{"formula": "Fe4O3F5", "sg": "Amm2, #38", "xc": "PBE", "volume [Å³/atom]": 11.4}
{"formula": "WHfSe2Te2", "sg": "P-6m2, #187", "case": "+1% uniaxial strain along [11-20]", "xc": "PBE+D3(BJ)", "volume [Å³/atom]": 22.9}
{"formula": "gamma-tungsten(VI) oxide", "xc": "MACE-MPA-0 (machine-learned potential)", "volume [Å³/atom]": 14.4, "lab value": "volume 13.24 Å³/atom (diffraction)"}
{"formula": "Pt3NiAl4", "sg": "R3, #146", "xc": "EAM (force field)", "volume [Å³/atom]": 14.8}
{"formula": "cubic Laves phase LaNi2", "case": "-4.5% biaxial strain in the (001) plane", "xc": "PBEsol", "volume [Å³/atom]": 15.2, "lab value": "unstrained LaNi2 (Fd-3m): volume 15.86 Å³/atom (diffraction)"}
{"formula": "ordered In0.5Ga0.5P0.75As0.25", "sg": "R3m, #160", "case": "-1.5% uniaxial strain along [0001]", "xc": "PBEsol", "volume [Å³/atom]": 23.2}
{"formula": "Ti2GaSeS2", "sg": "C2, #5", "case": "+1.2% uniaxial strain along [010]", "xc": "PBE", "volume [Å³/atom]": 17.6}
{"formula": "Zr4TaC5", "sg": "I4/mmm, #139", "xc": "PBEsol", "volume [Å³/atom]": 12.3}
{"formula": "ordered PbGeS1.5Se1.5", "sg": "C2/m, #12", "xc": "rev-vdW-DF2", "volume [Å³/atom]": 24.5}
{"formula": "PbSrTa2O6", "sg": "P4/mmm, #123", "case": "+0.75% biaxial strain in the (110) plane", "xc": "PBEsol", "volume [Å³/atom]": 13.2}
{"formula": "ordered InAl0.5Ga0.5O3", "sg": "Cm, #8", "xc": "MACE-MPA-0 (machine-learned potential)", "volume [Å³/atom]": 12.0}
{"formula": "SnO2 (tin dioxide)", "sg": "P3121, #152", "xc": "LDA", "volume [Å³/atom]": 14.0, "lab value": "SnO2 (P42/mnm): volume 11.92 Å³/atom (diffraction)"}
{"formula": "CaRuO2Te", "sg": "P4/mmm, #123", "xc": "SevenNet-l3i5 (machine-learned potential)", "volume [Å³/atom]": 18.3}
{"formula": "CoPdSi2", "sg": "P21, #4", "xc": "PBEsol", "volume [Å³/atom]": 12.2}
{"formula": "ordered GaSe0.75S0.25", "sg": "P3m1, #156", "case": "-3% biaxial strain in the (0001) plane", "xc": "r2SCAN+D3(BJ)", "volume [Å³/atom]": 22.7}
{"formula": "Ba3HfF10", "sg": "Pmmm", "xc": "PBE", "volume [Å³/atom]": 16.0}
{"formula": "HgZnTe2", "sg": "P-4m2", "xc": "PBEsol+U", "volume [Å³/atom]": 30.9}
{"formula": "Ni4AgCuSn2", "sg": "P4/mmm, #123", "case": "+0.5% uniaxial strain along [100]", "xc": "PBE", "volume [Å³/atom]": 14.5}
{"formula": "TiPtAl2", "sg": "Fm-3m, #225", "xc": "PBE", "volume [Å³/atom]": 15.2}
{"formula": "MnFe2", "sg": "P-3m1", "case": "-3% biaxial strain in the (0001) plane", "xc": "PBEsol", "volume [Å³/atom]": 10.3}
{"formula": "WTiSi2", "sg": "R-3m, #166", "xc": "PET-OMat-S (machine-learned potential)", "volume [Å³/atom]": 16.1}
{"formula": "W2CSi", "sg": "R-3m, #166", "xc": "PET-OMAD-S (machine-learned potential)", "volume [Å³/atom]": 12.5}
{"formula": "Ru3NiSi4", "sg": "Pm", "xc": "revPBE", "volume [Å³/atom]": 13.6}
{"formula": "chalcopyrite copper indium diselenide", "xc": "RPBE", "volume [Å³/atom]": 27.5, "lab value": "volume 24.29 Å³/atom (diffraction)"}
{"formula": "ordered In0.25Sc0.5Al0.25N", "sg": "P-4m2, #115", "case": "+1.5% biaxial strain in the (001) plane", "xc": "LDA", "volume [Å³/atom]": 13.2}
{"formula": "B2 NiMn", "sg": "Pm-3m", "xc": "LDA", "volume [Å³/atom]": 11.3, "lab value": "volume 13.23 Å³/atom (diffraction)"}
{"formula": "TaNbCN", "sg": "P3m1", "case": "-1.2% biaxial strain in the (10-10) plane", "xc": "PET-MAD-S 1.6 (machine-learned potential)", "volume [Å³/atom]": 13.5}
{"formula": "NiIrCl6", "sg": "C2, #5", "case": "-1.5% uniaxial strain along [100]", "xc": "PBE+D3(BJ)", "volume [Å³/atom]": 21.4}
{"formula": "cubic BTO", "case": "+1.2% biaxial strain in the (111) plane", "xc": "rigid-ion Morse (force field)", "volume [Å³/atom]": 13.1, "lab value": "unstrained BaTiO3 (Pm-3m): volume 12.89 Å³/atom (diffraction)"}
{"formula": "rock-salt indium monotelluride", "xc": "LDA", "volume [Å³/atom]": 28.2, "lab value": "volume 29.22 Å³/atom (diffraction)"}
{"formula": "Hf3ZrC3O", "sg": "Pmmm", "xc": "r2SCAN", "volume [Å³/atom]": 12.4}
{"formula": "zinc-blende indium antimonide", "sg": "F-43m, #216", "case": "-1% uniaxial strain along [001]", "xc": "optB88-vdW", "volume [Å³/atom]": 36.7, "lab value": "unstrained InSb (F-43m): volume 34.12 Å³/atom (diffraction)"}